Calculated properties

[r2SCAN] orthorhombic B2NiTi2 in Cmmm: calculated electronic band gap = 0.00 eV
[HSE06, on the structure from r2SCAN, of the electrons alone, at long wavelengths] cubic CuPZn in F-43m: HSE06 refractive index = 3.832, birefringence Δn calculated with HSE06 = 0.000
[r2SCAN] tetragonal Pt8Ti in I4/mmm: E_form = -0.49 eV/atom
[PBEsol, at 300 K with vibrations] hexagonal Al3Re5Sc4 in P-6m2: V(300 K) from PBEsol including phonons = 17.27 Å3/atom
[r2SCAN] rhombohedral cesium trichlorostannate in R3c: E_form = -1.65 eV/atom
[r2SCAN+rVV10] monoclinic ClINbS2 in C2/m (remark: without LO-TO splitting): highest-frequency Γ mode without LO–TO splitting = 601 cm⁻¹
[r2SCAN] hexagonal Al2La3Y3 in P-6m2 (remark: the magnetic order is undecided): magnetic moment per atom = 0.00 Bohr magnetons per atom
[r2SCAN+rVV10] Cs3BeIBr4 in I4/mcm: calculated lowest direct bandgap = 4.84 eV
[r2SCAN+rVV10] Tl2PoO3 in Pnma: ρ_calc = 9.16 g/cm³, E_hull (compound itself excluded from the hull) = 24 meV/atom, E_coh per atom = 3.52 eV/atom
[r2SCAN] Na2ZnS2 in Ibam: average volume per atom = 20.9 Å3/atom
[HSE06] cubic barium tin oxide in Pm-3m: average volume per atom = 14.0 Å3/atom [lab value: volume = 13.87 Å³/atom (diffraction)]
[r2SCAN] rhombohedral Ho6O12W in R-3: E_form = -3.69 eV/atom
[r2SCAN] Y3InC in Pm-3m: ρ_calc = 5.49 g/cm³, E_hull (compound itself excluded from the hull) = -96 meV/atom, E_coh per atom = 5.17 eV/atom, Fermi-level density of states = 0.07 per eV per atom
[r2SCAN] Ni3ZnGaGe in P-6m2, no spin: E_form = -0.25 eV/atom
[r2SCAN] cubic CdPtZr6 in Pm-3: E_form = -0.33 eV/atom
[r2SCAN] orthorhombic HInS2 in Pmn21: maximum thickness-mode coupling k_t² for longitudinal bulk acoustic waves = 15.1 %, maximum longitudinal piezoelectric strain coefficient = 32.6 pC/N, highest longitudinal piezoelectric stress constant = 0.55 C/m², largest thin-film transverse piezoelectric coefficient e31,f = 0.71 C/m², g33,max = 314.7 mV m/N, largest ratio of the squared effective piezoelectric coefficient e31,f to the absolute permittivity = 4.9 GPa